{"compound": "CsCl-type YAg", "measured": "volume = 23.52 Å³/atom (diffraction)", "method": "r2SCAN+D3(BJ)", "volume per atom [Å3/atom]": 23.3}
{"compound": "PdCo3GeSi3", "space_group": "R3", "method": "PBEsol", "remark": "without LO-TO splitting", "highest Γ-point phonon frequency [1/cm]": 399}
{"compound": "LaCu2Al", "space_group": "R-3m", "method": "LAK", "density of states within about 0.2 eV of the Fermi energy [states/eV per atom]": 0.633, "mean magnitude of the group velocity on the Fermi surface [10⁵ m/s]": 4.294}
{"compound": "HfTaTi3Ir", "space_group": "R3m", "method": "HSE06", "volume per atom [Å3/atom]": 17.3}
{"compound": "pseudocubic Si3P4", "space_group": "P-43m", "method": "PBE0-1/3", "calculated smallest valence-to-conduction band gap at the same k-point [eV]": 2.220}
{"compound": "BiSbIn2O6", "space_group": "Pmn21", "system": "under uniaxial strain of +1% in the [001] direction", "method": "r2SCAN", "static k value": 28.7}
{"compound": "CdZn4S5", "space_group": "R3m", "method": "LDA", "volume per atom [Å3/atom]": 19.7}
{"compound": "Ti3NbW2Al2", "space_group": "I4mm", "method": "rMS-RPBEl", "enthalpy of formation [eV per atom]": -0.25}
{"compound": "CaPtGeSi2", "space_group": "I4mm", "system": "at the lattice parameters of CaNiGeSi2", "method": "HSE06", "density of states within about 0.2 eV of the Fermi energy [states/eV per atom]": 0.202}
{"compound": "Ta2VC2", "space_group": "R-3m", "method": "r2SCAN+D3(BJ)", "volume per atom [Å3/atom]": 11.7}
{"compound": "CuZr2As3", "space_group": "P-4m2", "method": "PBEsol", "enthalpy of formation [eV per atom]": -0.77}
{"compound": "IrNiCu", "space_group": "I4mm", "system": "at p = 2.5 GPa", "method": "r2SCAN+SOC", "density of states within about 0.2 eV of the Fermi energy [states/eV per atom]": 1.232, "mean magnitude of the group velocity on the Fermi surface [10⁵ m/s]": 2.548}
{"compound": "ScAl4Sb5", "space_group": "I-4", "method": "PBEsol", "crystallographic density D_x [g/cm³]": 4.168, "mean nearest-neighbor separation [angstrom]": 2.686, "unit-cell parameter a [angstrom]": 9.840, "lattice constant c [angstrom]": 6.269, "mean separation ⟨d⟩ between antimony and its 4 closest neighbors [angstrom]": 2.703}
{"compound": "Zr2Ir3In2", "space_group": "R-3m", "method": "optB88-vdW", "density of states within about 0.2 eV of the Fermi energy [states/eV per atom]": 0.346}
{"compound": "NiPtPd8Bi2", "space_group": "C2/m", "system": "at p = 1.5 GPa", "method": "r2SCAN+SOC", "volume per atom [Å3/atom]": 15.9}
{"compound": "Ga3NP2", "space_group": "I-4m2", "system": "under uniaxial strain of -2% in the [001] direction", "method": "revPBE0", "calculated energy gap [eV]": 1.94}